Calculated properties

crystal	space group	case	theory	remark	result	lab value
ilmenite CoMnO3	-	(0001) biaxial strain, ε = -1.6%	DFT-PBEsol	not the ground state	density of states within about 0.2 eV of the Fermi level 0.836 states/eV per atom; spin polarisation near the Fermi level -40.38 %; largest spin moment on one atom 2.699 μB; mean in-plane stress, positive in tension -5.011 GPa	-
RuCu2Co3	#156	-	MACE-MPA-0 (machine-learned potential)	-	bulk modulus 186 GPa	-
W6Ag	Fmmm	-1.6% biaxial strain in the (100) plane	PET-OMAD-S (machine-learned potential)	-	energy relative to the unstrained cell 8.609 meV/atom; mean in-plane stress, positive in tension -5.578 GPa	-
ordered In0.75Ga0.25P	#215	-3% axial strain in the [110] direction	DFT-PBE	-	lowest optical phonon at the zone centre (negative if imaginary) 64.92 cm⁻¹	-
ordered YTa0.5Nb0.5O4	#5	-1.5% axial strain in the [001] direction	DFT-PBEsol	-	volume 12.0 Å³ per atom	-
RbZn4As3	#123	(001) biaxial strain, ε = -0.75%	DFT (r2SCAN)	-	computed smallest direct gap 0.372 eV	unstrained RbZn4As3 (P4/mmm): band gap 0.58 eV (polycrystal, Arrhenius fit of intrinsic resistivity above 595 K)
Mg2TbCo9	#194	-	DFT-PBE	-	formation energy -0.07 eV per atom	-
InSbSe3	#160	-	DFT (r2SCAN)	doubtful: it includes the strain energy of another functional's geometry	formation energy 0.00 eV per atom	-
TiMoC2	#123	-	DFT-PBEsol	-	elastic constant C13 122.5 GPa; elastic constant C33 729.1 GPa; elastic constant C44 186.4 GPa; Poisson's ratio (Hill average) 0.219; longitudinal speed of sound in a polycrystal 9.368 km/s; transverse speed of sound in a polycrystal 5.621 km/s	-
Sc2InN3	C2/m	-	DFT (LDA)	-	volume 11.4 Å³ per atom	-
IrNi3Ge4	#11	-	DFT-PBE	-	volume 14.4 Å³ per atom	-
Mg3ZnO4	Pmmm	-1% uniaxial strain along [100]	DFT-PBEsol	-	static dielectric constant 12.5	-